We ran r2SCAN meta-GGA on NaTiF₅ (space group C2/c) and found that its density is 2.72 g/cm³ and its cohesive energy is 4.97 eV/atom. When AgBr₅Cl₄ (space group P4̄) is calculated with r²SCAN+rVV10, the energy of formation is -0.17 eV/atom. In the lab, BaAlGe (P-6m2) shows a band gap of 0 eV (a metal, no gap). We ran rev-vdW-DF2 on BaAlGe (space group P63/mmc) and found that its calculated band gap is 0.00 eV. When sodium hexafluoroaluminate (space group P3̄1c) is calculated with PBEsol, quasi-harmonic to first order, the mean linear thermal expansion at 300 K by PBEsol is 26.3 10⁻⁶/K, the mean Grüneisen parameter at 300 K by PBEsol is 1.16 and the thermal pressure coefficient at 300 K by PBEsol is 3.07 MPa/K. When NHF6 (space group P3m1) is calculated with BSE on r²SCAN, the linear dichroism of the N K edge is 1.937 Mb and the depth of the N K edge's first peak under the conduction band by the Bethe-Salpeter equation is 7.9 eV. We ran r2SCAN meta-GGA on Rb4WRe2O12 (space group P-3) and found that its energy of formation is -2.14 eV/atom. We ran r2SCAN meta-GGA on LuScAl₂O₆ (space group P31m) (non-spin-polarized) and found that its volume is 10.7 Å³/atom. We ran DD-r²SCANH with spin-orbit coupling on Li3NbO4 (space group I-43m) and found that its calculated band gap is 6.78 eV.